Calculated properties

With DFT-r2SCAN, we obtain for Ti2MoCo6Ni3 (space group R3m) a magnetic moment per atom of 0.3 Bohr magnetons per atom. With the study of a defect (r²SCAN+rVV10, against HSE06's band edges), we obtain for a H interstitial defect in Hg4SeS3 (space group Pmn21) an E_f(defect) at EF = (EV + EC)/2 for the most favorable chemical potentials of 0.43 eV. Calculations on NdP2 (space group P21/c) with DFT-r2SCAN yield an E_f of -1.2 eV atom⁻¹. Calculations on the LaIr2Ga3 (130) surface (space group Cmcm) with DFT-r2SCAN yield a work function of 3.8 eV. With DFT-r2SCAN, we obtain for SnGeO3 (space group R-3) a theoretical electronic band gap of 2.8 eV. Calculations on Hf8C4N3 (space group C2/m) with r²SCAN+rVV10 yield a cell volume per atom of 13 Å^3/atom. Calculations on interstitial C in Ni4GeSi (space group Pmn21) with DFT-r2SCAN yield a binding energy of a single interstitial C atom of -2.82 eV, a ΔV on adding one C atom of 8.1 Å3 and a difference in total cell magnetic moment (with minus without one interstitial C atom) of 0.00 Bohr magnetons. With the study of doping limits (r²SCAN+rVV10, against HSE06's band edges), we obtain for Ge8Te7Se (space group R3m) an upper limit of the Fermi level under n-type doping, measured down from the CBM of 0.54 eV, a p-type doping limit relative to the valence band maximum of -0.48 eV and a lower of the two doping limits, each measured into the gap from its band edge of -0.48 eV. Calculations on Ti4Hg2InC3 (space group R3m) with DFT-r2SCAN yield a ⟨γ⟩_Wulff of 0.95 J m-2, an area fraction of the dominant facet family in the Wulff shape of 50 %, a Wulff shape flatness of 2.26, an elongation of the equilibrium crystal habit of 1, a Wulff crystal sphericity of 0.77 and a formation energy of a 5 nm nanoparticle of -0.556 eV atom⁻¹. With r²SCAN+rVV10, we obtain for the (010) surface of Zr2Se (space group Pnnm) a γ_surf of 1.6 J m-2. Calculations on AgVO2(OH)2 (space group C2/c) with r²SCAN+rVV10 yield a magnetic moment per atom of 0.0 Bohr magnetons per atom. With G0W0 from r²SCAN, we obtain for ScAl3C3 (space group Pnma) a theoretical G0W0+SOC direct band gap of 1.13 eV and a theoretical Eg,dir − Eg (G0W0+SOC) of 0.09 eV. With DFT-r2SCAN, we obtain for Cu12Co2Te13 (space group P1) a ρ_calc of 6.39 g/cm³, an energy above the convex hull of competing phases of 93 meV atom⁻¹, an energy of cohesion of 3.19 eV atom⁻¹ and a DOS at EF of 0.23 per eV per atom. With DFT-r2SCAN, we obtain for MgZnO2 (space group P4/mmm) a lowest hole effective mass in any crystal direction of 0.49 m0, a largest principal effective mass of holes of 1.66 m0, an energy separation between the VBM and the opposite-spin valence band edge of 0.00 eV and a splitting between the top two valence bands at the VBM of 0.14 eV. Calculations on Zr3Sb (space group P42/n) with DFT-PBEsol yield an E_f of -0.5 eV atom⁻¹. With DFT-r2SCAN, we obtain for MgAu2InSn2 (space group P-4m2) a theoretical electronic band gap of 0.0 eV. With HSE06+D3, we obtain for BS (space group R3m) a theoretical Eg^dir of 4.15 eV, a ρ_calc of 2.71 g/cm³ and an energy above the convex hull of competing phases of 7 meV atom⁻¹. Calculations on MnTiN2 (space group P-3m1) with DFT-r2SCAN yield a rigidity modulus of 109 GPa and a tensile modulus of 281 GPa. With r²SCAN+rVV10, we obtain for the Cs2Mg2CdS4 (001) surface (space group Ibam) (remark: may be polar) a γ_surf of 1.1 J m-2. Calculations on the (0001) surface of BaBi2O6 (space group P-31m) with DFT-r2SCAN yield an E_vac − E_VBM of 5.2 eV. With DFT-r2SCAN, we obtain for Na3As (space group P63/mmc) (temperature: 300, carriers: electrons, doping: 19) an AMSET-calculated n-type mobility at 300 K along the axis with the second-highest mobility of 363 cm² V⁻¹ s⁻¹, a ratio of POP to total scattering rate for electrons in the pristine crystal at T = 300 K of 100 %, a polar optical phonon scattering rate of electrons in the pure crystal at 300 K of 42.5 per ps, a μn from AMSET at 300 K and 10¹⁹ electrons/cm³ of 471 cm² V⁻¹ s⁻¹, a σ (AMSET, ne = 10¹⁹ cm⁻³, T = 300 K) of 754 S/cm and a (S²σ)_max along the best-performing axis (n-type, T = 300 K, AMSET) of 5.2 μW/(cm K²). Calculations on MoAlB MAB phase with r²SCAN+rVV10 yield a B0 of 228 GPa. Experiment gives it a bulk modulus of 232.9 GPa (layered orthorhombic MoAlB, ceramic, 300 K, resonant ultrasound spectroscopy). Calculations on LiMoO3 (space group P-1) with DFT-HSE06 yield a theoretical Eg^dir of 2.23 eV and a theoretical band gap with SOC of 2.21 eV. Calculations on ZrRu2Si2 (space group I4/mmm) with DFT-r2SCAN yield a cell volume per atom of 16 Å^3/atom. With DFT-r2SCAN, we obtain for RuCuAl2 (space group P4/mmm) an E_f of -0.6 eV atom⁻¹. Calculations on a neutral Pd vacancy defect in Pd5Tl3 (space group Pbcm) (Pd-rich regime) with DFT-r2SCAN yield a ΔEf of 0.0 eV. With r²SCAN+rVV10, we obtain for SrLa3Si4 (space group Imm2) a B0 of 66 GPa. Calculations on the ZrTaN3 (011) surface (space group Cmcm) with DFT-r2SCAN yield an adsorption energy of intact CH4 (r²SCAN) of -0.09 eV. Calculations on the (102) surface of NaLiO (space group Pnma) with DFT-r2SCAN yield a γ_surf of 0.8 J m-2. Calculations on a He interstitial defect in ScNi4Sb2 (space group P42/mnm) with DFT-PBEsol yield a binding energy of a single interstitial He atom of -2.11 eV, a ΔV on adding one He atom of 6.6 Å3 and a difference in total cell magnetic moment (with minus without one interstitial He atom) of 0.00 Bohr magnetons. Calculations on La4Pt6O19 (space group P-3m1) with DFT-r2SCAN yield an E_f of -1.6 eV atom⁻¹. Calculations on Mg2WN3 (space group P-1) with a learned potential, on a structure that the potential relaxed and DFT didn't yield a volume of the MLFF-optimized structure without DFT optimization of 9.92 Å^3/atom, an E_f (MLIP energy and geometry, not DFT-relaxed) of -0.778 eV atom⁻¹ and a machine-learned force field energy above the hull of competing phases (MLFF-optimised geometry, not optimised by DFT) of 168 meV atom⁻¹.